First-principles data

Calculations on TmAgTe₂ [P4̄2₁m] with r2SCAN yield a volume of 28.9 Å³ per atom.

With r2SCAN+rVV10, we obtain for the (10-1) surface of Li2Ba2ThS5 [C2/m] a surface energy of 0.46 J/m².

With r2SCAN, we obtain for Zr₂TiN [P6₃/mmc] a density of 6.03 g/cm³, an energy above competing phases of 157 meV/atom, a cohesive energy of 6.12 eV/atom and a states at Fermi level of 0.74 per eV per atom.

Calculations on Zn4Se3S [I-42m] with HSE06 yield a calculated band gap of 2.68 eV.

Calculations on Sr2CuTeO6 [I4/m] with HSE06 yield a free path beyond which half of the heat is carried at 300 K by the Boltzmann equation in HSE06 of 6.3 nm, a share of the heat-carrying phonons' scattering that is by four-phonon collisions at 300 K by the Boltzmann equation in HSE06 of 19.1 % and a rise in the lattice thermal conductivity in HSE06 at 300 K with one isotope of each element of 0.3 %.

Calculations on Zr₂SiSb₃ [P2₁/m] with r2SCAN yield a formation energy of -0.60 eV per atom.

Calculations on Al₃BN₄ [Cm] with HSE06 yield a calculated least direct gap of 5.29 eV.

Calculations on MgGa₂Te₂Se₂ [C2] with HSE06 yield a volume of 29.2 Å³ per atom.

With perturbation theory (r2SCAN), we obtain for As2Se3 [Pnma] an electronic permittivity, as AMSET was given it of 14.3.

Experiment gives RuIn3 (P42/mnm) a thermal conductivity of 5.5 W/(m K) (300 K, less the electrons' part, lattice part). Calculations on RuIn₃ [P4₂/mnm] with Boltzmann equation in the hybrid HSE06 yield a share of the lattice thermal conductivity that is tunnelling between modes at 300 K by the Boltzmann equation in HSE06 of 4.57 %, a ratio of the best direction's lattice thermal conductivity to the worst's at 300 K by the Boltzmann equation in HSE06 of 1.19, a lattice thermal conductivity in its worst direction at 300 K by the Boltzmann equation in HSE06 of 3.80 W/(m K), a mean width of the phonons, as a share of their frequency, in HSE06 at 300 K of 1.1 % and a mean lattice thermal conductivity in HSE06 at 300 K of 4.29 W/(m K).

In the lab, In2Te (phase not stated) shows a density of 6.47 g/cm³. Calculations on In₂Te [P3̄m1] with r2SCAN yield a density of 6.35 g/cm³, a cohesive energy of 2.64 eV/atom and a states at Fermi level of 0.29 per eV per atom.

With r2SCAN, we obtain for Ca₃TlN [Pm3̄m] a formation energy of -0.76 eV per atom.